Calculated properties

| compound | space group | system | theory | remark | result | lab value |
|---|---|---|---|---|---|---|
| MgBeSe2 | P3m1 | (11-20) surface, 9.7 Å film | PBEsol | - | surface energy 0.33 J/m^2 | - |
| CuMn2Ge2 | No. 13 | As_Ge center (6-fold site), substitution level 1/12 | PBEsol | - | unit cell dimension a 3.956 Å; length of lattice vector b 6.696 Å; lattice parameter c 4.972 Å; ⟨d⟩ from the doped site to its 6 NNs 2.432 Å; volumetric strain based on volume per atom -0.114 % | - |
| TiIn3 | I4/mmm | (100) surface, 4.2 Å film | r²SCAN+SOC | doubtful | density of states within about 0.2 eV of the Fermi energy 0.898 states/eV per atom | - |
| RbLi2AcBi2 | No. 164 | (11-20) face, 7.3 Å thin film | MACE-MPA-0 (machine-learned potential) | - | surface energy 0.49 J/m^2 | - |
| NaMg2AlSeS3 | Cm | - | PBEsol | - | average electron effective mass 0.25 m₀ | - |
| silver aluminate | No. 122 | (110) face, 5.2 Å thin film | PBEsol | - | theoretical electronic band gap 1.43 eV | bulk AgAlO2 (Pna21): band gap = 2.95 eV (powder) |
| Sc5TiIn6 | No. 71 | (001) face, 6.6 Å thin film | HISS | - | work function Φ 3.92 eV | - |
| Zr4CoGa | No. 124 | - | vdW-DF3-opt1 | - | density of states within about 0.4 eV of the Fermi energy 1.281 states/eV per atom | - |
| ordered Hf0.5Ti0.5SiO4 | No. 21 | V_Hf^0 center, 48 atoms/cell | r²SCAN | - | net magnetic moment of the simulation cell (spin only) 4 μB; largest on-site spin moment 1.002 μB | - |
| ordered Hf1.5Ti1.5Al0.5In0.5 | No. 25 | - | r²SCAN | - | volume 19.3 Å³ per atom | - |
| Pt3Pd2Ga | C2/m | (010) surface, 4.2 Å film | PBEsol | - | surface energy 1.99 J/m^2 | - |
| hafnium disulfide | - | two-dimensional crystal | MGGAC | - | CBM depth below vacuum 5.17 eV | - |
| dihafnium nitride | No. 58 | (010) face, 5.4 Å thin film | HSE06 | - | theoretical electronic band gap 0.00 eV | - |
| RuNi3Si4 | No. 146 | V_Si^0 center (next to 5 Ni, 2 Ru and 6 Si), 32 atoms/cell | vdW-DF2 | - | density of states within about 0.4 eV of the Fermi energy 0.305 states/eV per atom | - |
| ordered CdSiAs0.5P1.5 | No. 5 | - | r²SCAN+D4 | doubtful: it includes the strain energy of another functional's geometry | E_mix (ref. CdSiP2 and CdSiAs2, both I-42d) 3.358 meV atom⁻¹ | - |
| BaZrGeO5 | C2/c | neutral Ba vacancy, 32-atom cell, from the pure elements | r²SCAN | - | formation enthalpy 10.13 eV | - |
| MgLaAu2Zn2 | P-3m1 | (10-10) surface, 7.8 Å film | r²SCAN | - | mean NN distance 2.675 Å; height difference between the highest and lowest nuclei in the film 6.389 Å; shortest interatomic distance 2.493 Å | - |
| Mg6CrNiO8 | No. 123 | - | r²SCAN | - | unit cell dimension a 4.236 Å; lattice parameter c 8.368 Å | - |
| MgIr8 | No. 139 | (110) face, 11.5 Å thin film | r²SCAN | - | surface energy 2.99 J/m^2 | - |
| Ti4Nb3Pt2 | P-3m1 | - | OFR2 | - | density of states within about 0.2 eV of the Fermi energy 0.608 states/eV per atom | - |
| ordered W0.5Mo0.5Al | No. 99 | (110) face, 4.6 Å thin film | LDA | doubtful: it includes the strain energy of another functional's geometry | surface energy 2.02 J/m^2 | - |
| PdNiAuIn2 | P3m1 | (11-20) surface, 6.6 Å film | PBEsol | - | work function Φ 4.55 eV | - |
| L1₁-ordered PtCu | - | - | r²SCAN | - | unit cell dimension a 10.90 Å; lattice parameter c 12.70 Å | a = 2.7, c = 12.9 Å (L1_1 (rhombohedral, ordered)) |
| ZnHfN2 | No. 156 | (11-20) face, 4.8 Å thin film | r²SCAN+rVV10 | - | surface energy 2.09 J/m^2 | - |